Calculated properties

formula; symmetry; case; theory; remark; result; measured
Mg₄SrRb; F4̄3m; -; PBEsol; without LO-TO splitting; highest zone-center phonon 213 cm⁻¹; -
ReTiMo2Te8; Pmm2; -; r2SCAN+rVV10; -; formation energy -0.27 eV per atom; -
copper gallium diselenide; P3m1; -; r²SCAN; -; volume 22.1 Å³ per atom; CuGaSe2 (I-42d): volume 21.76 Å³/atom (293 K, diffraction)
MnNb₄; I4/m; (001) biaxial strain, ε_∥ = +3%, ε_⊥ = 0; HSE06; -; "density of states within about 0.2 eV of the Fermi level 0.750 states/eV per atom; energy relative to the unstrained cell 36.48 meV/atom; mean in-plane stress, positive in tension 11.13 GPa"; -
AlGaZnO4; R3m; -; DSH; -; computed smallest direct gap 5.375 eV; -
Zn₂Pt₂IrNiTa₂; C222; ε_biax = -1.6% in the (001) plane; CHGNet 0.3.0 (machine-learned potential); -; volume 15.0 Å³ per atom; -
MoHfGe; Pnma; ε_biax = +1% in the (010) plane; HSE06; -; "density of states within about 0.4 eV of the Fermi level 0.340 states/eV per atom; energy relative to the unstrained cell 2.935 meV/atom; mean in-plane stress, positive in tension 2.769 GPa"; -
Ca2PdPtGa4Sn2; Amm2; -; HSE06; -; computed band gap 0.00 eV; -
SnInCuS₄; I4̄; -; HSE12s; -; computed band gap 1.99 eV; SnInCuS4 (I-4): band gap 1.4 eV (nanostructure, UV-vis absorption)
LiNi2Si; Fm-3m; -; PBEsol; -; computed band gap 0.00 eV; -
ordered Rb₂Te₀.₅Se₀.₅; P4/mmm; -; r²SCAN; -; lowest optical phonon at the zone centre (negative if imaginary) 48.73 cm⁻¹; -
ScZrAl; I4mm; -; HSE06; -; elastic Debye temperature 396.9 K; -
Ag₅Hf; P4/mmm; -; SCAN; doubtful: it includes the strain energy of another functional's geometry; formation energy 0.02 eV per atom; -
Sn₂Sr; P3̄m1; -; r²SCAN; -; volume 33.1 Å³ per atom; -
FeLiF₆; R3̄; -; LDA+U; doubtful: it relaxed to a cell whose proportions differ from the given one's by over 8%; computed band gap 1.99 eV; -
tetragonal zircon BiVO4; I41/amd; +1.6% uniaxial strain along [100], other dimensions held; r²SCAN; -; "energy relative to the unstrained cell 2.195 meV/atom; uniaxial stress, positive in tension 2.937 GPa"; -
YTiN2; R-3m; -; optB88-vdW; -; formation energy -1.93 eV per atom; -
WTiTa; Imma; -; EAM (force field); -; "shear modulus (Hill average) 73.29 GPa; Young's modulus (Hill average) 194.2 GPa; Poisson's ratio (Hill average) 0.325; longitudinal speed of sound in a polycrystal 4.735 km/s; transverse speed of sound in a polycrystal 2.410 km/s; elastic Debye temperature 306.2 K"; -
ordered Sc₀.₅Al₀.₅N; P3m1; uniaxial [112̄0] strain of -2.25%, laterally clamped; GW (G₀W₀@r2SCAN); -; computed smallest direct gap 4.658 eV; -
HgRb₂Se₂; I4/mmm; fixed K₂HgSe₂ cell; PBEsol; -; "mean distance to the nearest neighbour 2.783 Å; mean distance from the Rb site to its 5 nearest neighbours 3.334 Å"; -
Ir₄FeGe₃; P4/mmm; -; PBEsol; -; "density 15.46 g/cm³; mean distance to the nearest neighbour 2.611 Å; lattice constant a 3.130 Å; lattice constant c 11.43 Å; mean distance from the Ir site to its 14 nearest neighbours 2.808 Å"; -
NbTi₂Ge₆; C222; -; r²SCAN; -; phonon-limited resistivity at 300 K 20.3 μΩ cm; -
ordered LaAuSb₀.₅P₀.₅; P3m1; -; r²SCAN; -; "density 9.142 g/cm³; mean distance to the nearest neighbour 2.803 Å; lattice constant a 4.429 Å; lattice constant c 8.815 Å; mean distance from the Au site to its 3 nearest neighbours 2.638 Å"; -
SbAlPAs; R3m; -; r2SCAN+D3(BJ)-ATM; -; volume 26.3 Å³ per atom; -